Calculated properties

## rutile-type ZrO2, +1.2% biaxial strain in the (100) plane
DFT (r2SCAN) results
strain-induced change in total energy: 3.304 meV/atom
avg. in-plane stress (+ = tension): 3.526 GPa

## orthorhombic titanium silicide TiSi2 (Cmcm), on the lattice of HfSi2
DFT (PBE) results
computed energy band gap: 0.0 eV
measured: unstrained TiSi2 (C49, Cmcm): band gap = 0 eV (metallic, no gap)

## ZrGeO4 (P-4m2)
DFT (PBE) results
average electron effective mass: 0.26 m0

## tetragonal titanium tin oxide Ti2Sn3O10 (P42/mnm)
hybrid DFT (HSE06) results
remark: doubtful: it includes the strain energy of another functional's geometry
ΔE vs. Cmm2 order: -4.100 meV/atom

## monoclinic Ge2SiN4 (Pm), +1% uniaxial strain along [010]
PBE+D3(BJ) results
remark: doubtful
harmonic mean of the directional hole effective masses: 1.202 m0

## iron iodide FeI2, atomically thin sheet, +2.4% biaxial strain in its plane
RPBE results
computed energy band gap: 0.0 eV

## Ge3Cl8 (P21/c)
HSE06@PBE results
computed energy band gap: 2.5 eV

## tetragonal Ge3S2Se (I4/mmm)
PBE0@PBE results
remark: doubtful: the step to a band edge, which was taken from another method's bands, may not hold here
computed energy band gap: 0.0 eV

## wurtzite CdSe, -1% uniaxial strain along [0001]
Stillinger-Weber (force field) results
min. optical phonon freq. at Γ (imag. as negative): 74.14 1/cm

## monoclinic indium gallium aluminum phosphide InGa2Al3P6 (Pm)
revTPSS results
remark: doubtful: it includes the strain energy of another functional's geometry
formation energy from the elements: -0.4 eV/atom

## rhombohedral hafnium zirconium tantalum selenide HfZr2TaSe8 (R3m), at 4 GPa
DFT (PBEsol) results
mean atomic volume: 20 Å3/atom

## chalcopyrite AgInSe2
DFT (r2SCAN) results
remark: without LO-TO splitting
highest optical phonon frequency at Γ: 207 1/cm
measured: highest zone-centre phonon = 219 cm⁻¹ (single crystal, polarised far-infrared reflectivity at room temperature)

## HfTiO4 (P21/m)
DFT (PBE) results
cell parameter a: 6.046 Å
unit-cell parameter b: 3.634 Å
c-axis lattice parameter: 6.973 Å
calculated density: 6.790 g/cm^3
mean nearest-neighbour (NN) spacing: 1.913 Å
conventional-cell β: 112.0 deg
measured: HfTiO4 (Pbcn): density = 7.21 g/cm³

## SiO2 (P6322), +2.4% biaxial strain in the (0001) plane, other dimensions held
Tersoff (force field) results
strain-induced change in total energy: 9.525 meV/atom
avg. in-plane stress (+ = tension): 3.791 GPa

## rhombohedral ordered WSe0.25S1.75 (R3m), -0.5% biaxial strain in the (0001) plane
PBE+D3(BJ) results
ε(0): 12

## cerussite (PbCO3), +2% biaxial strain in the (001) plane, other dimensions held
DFT (PBE) results
mean nearest-neighbour (NN) spacing: 1.560 Å
shortest center-to-vertex distance in the Pb coordination polyhedron: 2.583 Å
maximum first-shell bond length around lead: 2.865 Å

## tetragonal yttrium bismuth aluminum oxide YBiAl2O6 (I-42m)
SevenNet-l3i5 (machine-learned potential) results
formation energy from the elements: -2.7 eV/atom

## tetragonal NaGaSeTe (P4mm)
DFT (PBEsol) results
DOS near E_F (about ±0.2 eV): 0.389 states/eV per atom
⟨v_F⟩: 7.236 10⁵ m/s

## monoclinic ordered Sn0.5Si0.5O2 (C2), +0.5% uniaxial strain along [010]
MACE-MPA-0 (machine-learned potential) results
mean atomic volume: 19 Å3/atom

## tetragonal tantalum oxide Ta2O5 (I4/mmm)
DFT (PBEsol) results
cell parameter a: 5.229 Å
c-axis lattice parameter: 9.548 Å
calculated density: 5.621 g/cm^3
mean nearest-neighbour (NN) spacing: 1.901 Å
shortest center-to-vertex distance in the O coordination polyhedron: 1.879 Å
maximum first-shell bond length around oxygen: 1.917 Å
measured: Ta2O5 (rhombic): density = 8.2 g/cm³

## B1 VC
DFT (PBEsol) results
DOS near E_F (about ±0.2 eV): 0.545 states/eV per atom
⟨v_F⟩: 4.807 10⁵ m/s
G_Hill: 232.5 GPa
Hill Young's modulus E_H: 564.8 GPa
elastic tensor component C11: 709.4 GPa
elastic tensor component C12: 139.7 GPa
measured: shear modulus = 159 GPa, Young's modulus = 430 GPa (polycrystal, ultrasonic)

## monoclinic SnGe3TeSe3 (Pm), +1.6% biaxial strain in the (001) plane
optB86b-vdW results
remark: doubtful
average electron effective mass: 0.26 m0

## cubic CsPbF3
RPBE+D3 results
computed smallest valence-to-conduction band gap at the same k-point: 2.776 eV

## trigonal Cd4SSe2Te (P3m1)
PET-OMAD-S (machine-learned potential) results
remark: without LO-TO splitting
highest optical phonon frequency at Γ: 266 1/cm

## monoclinic tantalum nickel silicide Ta3NiSi4 (Pm)
MACE-MPA-0 (machine-learned potential) results
mean atomic volume: 14 Å3/atom

## hexagonal molybdenum vanadium telluride MoVTe4 (P-6m2), +1.5% biaxial strain in the (0001) plane
DFT (LDA) results
total magnetic moment per atom: 0.1 μB per atom

## GeBiSbS4, atomically thin sheet
DFT (PBEsol) results
mean nearest-neighbour (NN) spacing: 2.656 Å
geometric thickness (center to center of the outermost atoms): 9.881 Å
cell parameter a: 3.855 Å
average first-shell bond length around the S site: 2.780 Å

## tetragonal K2Ca2AsBi (P4mm)
LAK results
average electron effective mass: 0.21 m0

## orthorhombic indium gold aluminum phosphide InAuAl2P4 (Pmm2)
AM05 results
remark: doubtful: it includes the strain energy of another functional's geometry
formation energy from the elements: -0.2 eV/atom

## orthorhombic ordered In0.8Al0.2P (Imm2), at 2 GPa
DFT (PBE) results
computed energy band gap: 1.0 eV
measured: In0.8Al0.2P (P63mc): band gap = 1.8 eV (nanostructure, 300 K, broad cathodoluminescence peak assigned to the shell)

## monoclinic SnGeSb4Te8 (C2/m)
MACE-MPA-0 (machine-learned potential) results
mean atomic volume: 31 Å3/atom

## tetragonal YCd4AsO4 (P4/mmm)
DFT (PBE) results
cell parameter a: 4.690 Å
c-axis lattice parameter: 7.909 Å
calculated density: 6.467 g/cm^3
mean nearest-neighbour (NN) spacing: 2.341 Å